DFT results

According to DFT-r2SCAN, Sc8PtAu2 (space group C2/m) has a V/N of 21.4 Å³/atom.

At the DFT-HSE06 level, indium vanadate (InVO4) (space group P-1) shows a V/N of 14.7 Å³/atom. In the lab, InVO4 (Cmcm) shows a volume of 13.53 Å³/atom (diffraction).

At the DFT-r2SCAN level, Sc4V23NiGe24 (space group C2) shows a V/N of 15.0 Å³/atom.

According to r2SCAN+rVV10, Sc2Se2S (space group Fddd) has a V/N of 22.8 Å³/atom.

According to r2SCAN+rVV10, LiGd2S3 (space group C2/c) has a V/N of 20.9 Å³/atom.

At the DFT-PBEsol level, BaCu4As2 (space group R-3m) shows a V/N of 17.3 Å³/atom. When BaCu4As2 (R-3m) is measured, the volume is 18.09 Å³/atom (diffraction).

At the DFT-r2SCAN level, Ca12PbTi11(BO3)24 (space group P-1) shows a V/N of 10.5 Å³/atom.

According to optB86b-vdW, NaTlO (space group C2/m) has a V/N of 19.0 Å³/atom.

At the DFT-HSE06 level, barium zincate (BaZnO2) (space group P3121) shows a V/N of 16.8 Å³/atom. Experimentally, it has a volume of 16.84 Å³/atom (diffraction).

At the DFT-r2SCAN level, Ca2Pd2Sn (space group Fdd2) shows a V/N of 23.1 Å³/atom.

According to r2SCAN+rVV10, Sc2ON (space group R-3m) has a V/N of 11.1 Å³/atom.

According to DFT-r2SCAN, LaAuGe (space group P63mc) has a V/N of 23.9 Å³/atom. In experiments on it, the volume is 23.45 Å³/atom (diffraction).

At the DFT-r2SCAN level, Sc2ZnO (space group R-3m) shows a V/N of 15.2 Å³/atom.

At the r2SCAN+rVV10 level, SrCa2P2 (space group P-3m1) shows a V/N of 28.3 Å³/atom.

At the PBE0 level, magnesium tantalate (MgTa2O6) (space group Pbcn) shows a V/N of 11.4 Å³/atom. When MgTa2O6 (P42/mnm) is measured, the volume is 11.38 Å³/atom (diffraction).

At the DFT-r2SCAN level, niobium(III) oxide (Nb2O3) (space group P6322) shows a V/N of 12.1 Å³/atom.

At the r2SCAN+U level, CsCrV2O7 (space group P2/c) shows a V/N of 13.3 Å³/atom.

At the r2SCANh level, Ca16GaGe15O48 (space group P-1) shows a V/N of 10.3 Å³/atom.

At the DFT-HSE06 level, gallium phosphide (GaP) shows a V/N of 20.4 Å³/atom. Experimentally, it has a volume of 20.24 Å³/atom (diffraction).

At the DFT-r2SCAN level, PtGe3 (space group Cmce) shows a V/N of 17.5 Å³/atom.

At the DFT-r2SCAN level, WSi15C16 (space group I-43m) shows a V/N of 10.6 Å³/atom.

According to DFT-r2SCAN, ThNiSi2 (space group Cmcm) has a V/N of 17.3 Å³/atom.

According to r2SCAN+rVV10, trifluorosulfonium tetrafluoroborate ((SF3)(BF4)) (space group Pnma) has a V/N of 12.3 Å³/atom. In experiments on (SF3)(BF4) (Pnma), the volume is 13.77 Å³/atom (diffraction).

According to r2SCAN+rVV10, Cd2AsBr (space group I-42d) has a V/N of 30.6 Å³/atom.